Calculated properties

According to GLLB-SC, an isolated sheet of Ge2 Se1 Te1 (uniaxial strain of +1% in the sheet plane, transverse to the shortest primitive vector) has a mean electron mass of 0.56 electron masses.

At the PBEsol level, Au1 K1 S1 (space group No. 63) (-2.4% [001] uniaxial strain) shows a lowest optical phonon at the zone centre (negative if imaginary) of 43.14 cm⁻¹.

At the SevenNet-l3i5 (machine-learned potential) level, Ni2 Os1 Si1 (space group No. 225) (remark: without LO-TO splitting) shows a top optical phonon of 167 cm⁻¹.

At the HSE06@PBE level, C8 Ge1 Si7 (space group No. 156) (-0.75% [0001] uniaxial strain) shows a calculated band gap of 2.84 eV.

According to rSCAN, rock-salt LiCl (space group Fm-3m) (+2.4% biaxial strain in the (110) plane, other dimensions held) has a mean electron mass of 0.47 electron masses.

According to PBE+D3, Ba2 Cd1 H8 Sn1 (space group No. 99) (remark: doubtful: it includes the strain energy of another functional's geometry) has an energy of formation of -0.15 eV per atom.

At the PBE level, Al1 Ga1 N4 Sc2 (space group No. 160) (at 9 GPa) shows a mean electron mass of 0.38 electron masses.

According to PBE, sodium indate (space group No. 166) (at 20 GPa) has a volume of 11.0 Å³ per atom.

At the PBEsol level, silicon dioxide (space group No. 5) shows a static permittivity of 3.4. In experiments on SiO2 (phase not stated), the static permittivity is 3.9.

At the PBEsol level, gallium(III) nitride shows a lowest optical phonon at the zone centre (negative if imaginary) of 132.9 cm⁻¹.

According to PBE, WMoN2 (space group P-6m2) (+1% biaxial strain in the (0001) plane) has a lattice constant a of 2.901 Å, a lattice constant c of 5.732 Å, a density of 12.23 g/cm³, a mean distance to the nearest neighbour of 2.189 Å, a shortest distance from W to its first shell of neighbours of 2.173 Å and a longest distance from W to its first shell of neighbours of 2.173 Å.

At the MACE-MPA-0 (machine-learned potential) level, Cu1 In1 O1 (space group No. 95) shows an elastic constant C11 of 59.21 GPa, an elastic constant C12 of 47.24 GPa, an elastic constant C13 of 36.16 GPa, an elastic constant C33 of 55.83 GPa and an elastic constant C44 of 11.72 GPa.

At the PET-MAD-S 1.6 (machine-learned potential) level, Hf1 Mo1 N4 W2 (space group No. 156) shows a bulk modulus of 314 GPa.

At the HSE06@PBE level, Ge2 Se3 Sn2 Te1 (space group No. 6) (-0.8% [010] uniaxial strain) shows a calculated band gap of 0.58 eV.

At the revTPSS level, C1 Mo1 P1 (space group No. 25) shows a density of states within about 0.2 eV of the Fermi level of 0.487 states/eV per atom.

According to PBE+D3(BJ), zinc blende cuprous bromide (+2% [111] uniaxial strain) has a volume of 22.9 Å³ per atom. As measured, unstrained CuBr (F-43m) has a volume of 23.09 Å³/atom (diffraction).

According to RPBE, Bi2 Ca1 Mg2 (space group No. 164) has a hole mass (harmonic mean over directions) of 0.077 m_e, a shear modulus (Hill average) of 21.59 GPa, a Young's modulus (Hill average) of 53.20 GPa, an elastic constant C11 of 64.58 GPa and an elastic constant C12 of 22.36 GPa. Experimentally, it has a hole mass of 0.46 m_e (single crystal, density-of-states mass from room-temperature Seebeck and Hall data).

According to PBEsol, HfZr2NbN4 (space group R3m) (-0.75% uniaxial strain along [0001]) has a volume of 11.3 Å³ per atom.

At the PBEsol level, sodium thioarsenate (space group No. 217) (lattice fixed to that of Na₃PS₄) shows a bulk modulus of 30 GPa.

At the LDA level, hafnium titanate (space group No. 109) ((001) in-plane biaxial strain of +0.75%) shows a volume of 11.2 Å³ per atom.

According to MACE-MPA-0 (machine-learned potential), RuPt (space group R-3m) has a volume of 14.7 Å³ per atom.

According to PBEsol, K1 P4 Sc3 V1 (space group No. 215) ((001) in-plane biaxial strain of +1.2%) has a volume of 26.7 Å³ per atom.

At the LDA level, Ge1 Pt2 Si1 (space group No. 123) shows a density of states within about 0.2 eV of the Fermi level of 0.478 states/eV per atom and a mean Fermi velocity of 6.726 10⁵ m/s.

At the PBEsol level, S4 Sn1 V1 (space group No. 65) (at 1.5 GPa) shows a longest distance from Sn to its first shell of neighbours of 2.562 Å and a change in volume of -1.644 %.

At the PBE+U level, Mn2 Na3 O6 Sb1 (space group No. 12) shows a net moment of 0.00 μB per atom.

At the PW91 level, lanthanum silver oxysulfide (space group No. 156) shows a volume of 22.3 Å³ per atom. Measurements on LaAgOS (P4/nmm) find a volume of 18.74 Å³/atom (diffraction).

At the PBEsol level, Ga1 In2 N5 Sc2 (space group No. 160) (+3% [0001] uniaxial strain) shows a calculated smallest direct gap of 1.209 eV.

At the PBE level, In4SbAs3 (space group P-43m) shows a bulk modulus of 46 GPa.

According to GW (G0W0@PBE), Ge3 Si1 (space group No. 115) (remark: doubtful: the result may have an error that comes from the set-up or the analysis) has a calculated band gap of 0.00 eV.

According to PBE, ilmenite-type zinc metatitanate (+2.4% [11-20] uniaxial strain) has a lattice constant c of 14.01 Å, a density of 4.986 g/cm³, a mean distance to the nearest neighbour of 1.914 Å, a shortest distance from Zn to its first shell of neighbours of 2.026 Å, a longest distance from Zn to its first shell of neighbours of 2.368 Å and a mean transverse strain of -0.728 %. In the lab, unstrained ZnTiO3 (R-3) shows a density of 5.12 g/cm³ (298 K). In the lab, unstrained ZnTiO3 (ilmenite, R-3) shows a = 5.08, c = 13.933 Å.

At the PBE level, Al2GeSiO7 (space group Cm) (+1% biaxial strain in the (001) plane, other dimensions held) (remark: doubtful) shows a hole mass (harmonic mean over directions) of 2.716 m_e.

At the HSE06@PBE level, an isolated sheet of Hf1 S1 Se1 shows a calculated smallest direct gap of 2.623 eV.